Compound  Space group  measured  Theory  Static dielectric constant
AgNbO3  R3c  AgNbO3 (Pbcm): static permittivity 120 (powder, dielectric measurement at 1 MHz)  r²SCAN  48.4
NaC2O2  P21/c  -  r2SCAN+rVV10  5.2